ZnSc2S2Se2 (space group Cmm2) was studied in GGA-PBE (remark: without LO-TO splitting), where its highest-frequency Γ mode without LO–TO splitting equals 337 cm⁻¹.
Within GGA-PBE, ZnCdMg₂O₄ (space group P4/mmm, #123) (remark: without LO-TO splitting) is found to have a highest-frequency Γ mode without LO–TO splitting of 544 cm⁻¹.
Within GGA-PBE, Pb₃Sn₂Ge₅ (space group I-4m2, #119) (remark: without LO-TO splitting) is found to have a highest-frequency Γ mode without LO–TO splitting of 205 cm⁻¹.
Within GGA-PBEsol, rock salt TaC (space group Fm-3m, #225) (remark: without LO-TO splitting) is found to have a highest-frequency Γ mode without LO–TO splitting of 563 cm⁻¹.
Within SevenNet-l3i5 (machine-learned potential), CdZnSi2O6 (space group R3) (remark: without LO-TO splitting) is found to have a highest-frequency Γ mode without LO–TO splitting of 746 cm⁻¹.
δ′-NbN (space group P6₃/mmc, #194) (-0.8% biaxial strain in the (0001) plane) was studied in MACE-MPA-0 (machine-learned potential) (remark: without LO-TO splitting), where its highest-frequency Γ mode without LO–TO splitting equals 611 cm⁻¹.
Ge₅Si (space group Imm2, #44) (+1.5% biaxial strain in the (001) plane, other dimensions held) was studied in PET-OMAD-S (machine-learned potential) (remark: without LO-TO splitting), where its highest-frequency Γ mode without LO–TO splitting equals 365 cm⁻¹.
Within PET-MAD-S 1.6 (machine-learned potential), Ga₆SbBi₅ (space group Cm, #8) (remark: without LO-TO splitting) is found to have a highest-frequency Γ mode without LO–TO splitting of 201 cm⁻¹.
dhcp Al (space group P63/mmc) (+3% biaxial strain in the (0001) plane) was studied in revPBE (remark: without LO-TO splitting), where its highest-frequency Γ mode without LO–TO splitting equals 330 cm⁻¹.
LiInSe (space group P4/mmm, #123) was studied in SevenNet-l3i5 (machine-learned potential) (remark: without LO-TO splitting), where its highest-frequency Γ mode without LO–TO splitting equals 252 cm⁻¹.
Within PET-OMAD-S (machine-learned potential), InSc₃YN₅ (space group Cm, #8) (remark: without LO-TO splitting) is found to have a highest-frequency Γ mode without LO–TO splitting of 614 cm⁻¹.
Within SevenNet-0 (machine-learned potential), WZ AlAs (remark: without LO-TO splitting) is found to have a highest-frequency Γ mode without LO–TO splitting of 307 cm⁻¹. In the lab, AlAs (zinc blende, F-43m) shows a highest zone-centre phonon of 363 cm⁻¹ (Raman).
A 2D sheet of Mo₂SSe₃ (+4% uniaxial strain along a shortest lattice vector) was studied in SevenNet-0 (machine-learned potential) (remark: without LO-TO splitting), where its highest-frequency Γ mode without LO–TO splitting equals 378 cm⁻¹.
BaSe₃ (space group P-42₁m, #113) (+2.25% biaxial strain in the (001) plane, other dimensions held) was studied in r²SCAN (remark: without LO-TO splitting), where its highest-frequency Γ mode without LO–TO splitting equals 249 cm⁻¹.
wurtzite GaP (space group P63mc) was studied in WC (remark: without LO-TO splitting), where its highest-frequency Γ mode without LO–TO splitting equals 370 cm⁻¹. As measured, GaP (F-43m) has a highest zone-centre phonon of 364.8 cm⁻¹ (far-infrared ellipsometry).
SnGeSeTe (space group R3m, #160) (+1% uniaxial strain along [0001]) was studied in DFT-LDA (remark: without LO-TO splitting), where its highest-frequency Γ mode without LO–TO splitting equals 175 cm⁻¹.
Within vdW-DF-cx, L10 CoNi (space group P4/mmm) (at 15 GPa) (remark: without LO-TO splitting) is found to have a highest-frequency Γ mode without LO–TO splitting of 343 cm⁻¹.
Within GGA-PBE, a 2D sheet of MoSeTe (+1.5% uniaxial strain along a shortest lattice vector) (remark: without LO-TO splitting) is found to have a highest-frequency Γ mode without LO–TO splitting of 314 cm⁻¹.
Cu₂Ni₂Co (space group R-3m, #166) was studied in EAM (force field) (remark: without LO-TO splitting), where its highest-frequency Γ mode without LO–TO splitting equals 298 cm⁻¹.
Within DFT-LDA, 2H-ZnS (remark: without LO-TO splitting) is found to have a highest-frequency Γ mode without LO–TO splitting of 352 cm⁻¹. Experiment gives ZnS (F-43m) a highest zone-centre phonon of 277 cm⁻¹ (Raman scattering at room temperature).
Al₄PAs₃ (space group Amm2, #38) was studied in GFN1-xTB (tight binding) (remark: without LO-TO splitting), where its highest-frequency Γ mode without LO–TO splitting equals 393 cm⁻¹.
zinc-blende GaN (space group F-43m) (+0.75% biaxial strain in the (001) plane) was studied in GGA-PBE (remark: without LO-TO splitting), where its highest-frequency Γ mode without LO–TO splitting equals 512 cm⁻¹. In the lab, unstrained GaN (F-43m) shows a highest zone-centre phonon of 552 cm⁻¹.
Mo₃Nb₃C₄ (space group P4mm, #99) was studied in MACE-MPA-0 (machine-learned potential) (remark: without LO-TO splitting), where its highest-frequency Γ mode without LO–TO splitting equals 673 cm⁻¹.
Bi₂Mg₂Ba (space group P-3m1, #164) (+2.4% uniaxial strain along [0001]) was studied in DFT-LDA (remark: without LO-TO splitting), where its highest-frequency Γ mode without LO–TO splitting equals 223 cm⁻¹.